Calculated properties

r2SCAN meta-GGA gives Li₂WCo₃O₈ (Cc) a largest single-site spin moment (m_max) of 2.900 μB.
PBE+U gives Tl₂NiC₂O₆ (R3̄) a largest single-site spin moment (m_max) of 1.820 μB.
DFT (PBE) gives NiCrO4 (Cmcm) (+1% uniaxial strain along [100], other dimensions held) a largest single-site spin moment (m_max) of 1.489 μB.
DFT (PBE) predicts that V₇CrAs₂P₄ (Cmcm) has a largest single-site spin moment (m_max) of 0.000 μB.
DFT (PBE) gives MnP-type iron arsenide (Pnma) (-0.75% biaxial strain in the (100) plane) a largest single-site spin moment (m_max) of 1.172 μB. Experimentally, unstrained FeAs (MnP type, Pnma) has an ordered moment of 0.51 μB (for Fe, double-helix order).
DFT (PBE) gives Li₂GdIn (Fm3̄m) a largest single-site spin moment (m_max) of 6.825 μB.
r2SCAN meta-GGA gives K₄RuIrO₆ (C2) a largest single-site spin moment (m_max) of 1.594 μB.
DFT (PBE) gives Zr₂FeAl (Pbcm) a largest single-site spin moment (m_max) of 1.440 μB.
DFT (PBE) predicts that BaMnS₃ (P6₃/mmc) has a largest single-site spin moment (m_max) of 2.798 μB.
DFT (PBEsol) gives Fe₂PdZn (P4/mmm) (remark: not the ground state) a largest single-site spin moment (m_max) of 2.567 μB.
rSCAN predicts that FeCoGeSi (P2₁) has a largest single-site spin moment (m_max) of 0.966 μB.
PBE+U predicts that Sr₂MnOF₆ (Cc) has a largest single-site spin moment (m_max) of 2.990 μB.
PBE+U gives VB₂O₄F (P3₂) a largest single-site spin moment (m_max) of 1.950 μB.
DFT (PBE) gives Mg₄MnO₅ (R3̄m) (+1.6% uniaxial strain along [0001], other dimensions held) a largest single-site spin moment (m_max) of 4.438 μB, a strain energy per atom of 2.316 meV atom⁻¹ and an applied uniaxial stress (σ > 0 for tension) of 5.018 GPa.
DFT (PBE) gives V₅Fe₃CoSb₄ (R3m) a largest single-site spin moment (m_max) of 0.010 μB.
DFT (PBEsol) gives MnNiTi₂O₆ (R3) a largest single-site spin moment (m_max) of 4.018 μB.
DFT (PBEsol) predicts that cubic tricobalt tetraoxide (remark: not the ground state) has a largest single-site spin moment (m_max) of 2.278 μB. When it is measured, the ordered moment is 3.25 μB (for Co, 4.2 K, Co2+ site).
AM05 gives silver chromium disulfide (C2/m) (-2.4% biaxial strain in the (001) plane) a largest single-site spin moment (m_max) of 2.491 μB. Experimentally, unstrained AgCrS2 (R3m) has an ordered moment of 2.66 μB (for Cr, 1.5 K, neutron powder diffraction).
r2SCAN meta-GGA gives CoVO₃F₂ (Cmcm) a largest single-site spin moment (m_max) of 3.130 μB.
r2SCAN meta-GGA predicts that Mn₂HfTiO₆ (R3) (+1% biaxial strain in the (0001) plane) has a largest single-site spin moment (m_max) of 4.388 μB.
revTPSS gives cerium oxychloride (P4/nmm) a largest single-site spin moment (m_max) of 0.964 μB.
DFT (PBE) gives LaBiFe2O6 (R3) (+1% biaxial strain in the (0001) plane) a largest single-site spin moment (m_max) of 3.708 μB, a strain energy per atom of 2.095 meV atom⁻¹ and a mean in-plane stress σ∥ (positive = tensile) of 2.893 GPa.
DFT (PBE) predicts that MnF2 (P42/mnm) (on the lattice of NiF2) has a largest single-site spin moment (m_max) of 4.465 μB. As measured, unstrained MnF2 (P42/mnm) has an ordered moment of 5.04 μB (for Mn, the spin part alone, by magnetic x-ray diffraction).
mBJ gives K₃CrF₆ (Fm3̄m) a largest single-site spin moment (m_max) of 2.748 μB.
r2SCAN meta-GGA gives Co₃VAlO₆ (Cm) a largest single-site spin moment (m_max) of 2.560 μB.
r2SCAN meta-GGA predicts that alpha′-NaV₂O₅ has a largest single-site spin moment (m_max) of 0.392 μB.
PBE+D3(BJ) predicts that CdCl2-type nickel dichloride (-1.5% biaxial strain in the (0001) plane) has a largest single-site spin moment (m_max) of 1.438 μB, a strain energy per atom of 3.740 meV atom⁻¹ and a mean in-plane stress σ∥ (positive = tensile) of -1.889 GPa. Experimentally, unstrained NiCl2 (R-3m) has an ordered moment of 2.11 μB (for Ni).
DFT (PBE) predicts that Rb₂MnTe₂ (Ibam) (at 2 GPa) has a largest single-site spin moment (m_max) of 4.787 μB.
DFT (PBE) predicts that Ta₄Mn₉Co₃ (P6̄m2) has a largest single-site spin moment (m_max) of 2.100 μB.
DFT (PBE) predicts that Ta11V2Fe6Co7 (R-3m) has a largest single-site spin moment (m_max) of 1.450 μB.
DFT (PBE) predicts that Ba2CuCrF8 (Fmmm) (-1.5% biaxial strain in the (100) plane) has a largest single-site spin moment (m_max) of 3.466 μB, a strain energy per atom of 2.674 meV atom⁻¹ and a mean in-plane stress σ∥ (positive = tensile) of -1.401 GPa.
DFT (PBE) gives CaMnO₂ (I4₁/amd) a largest single-site spin moment (m_max) of 4.168 μB.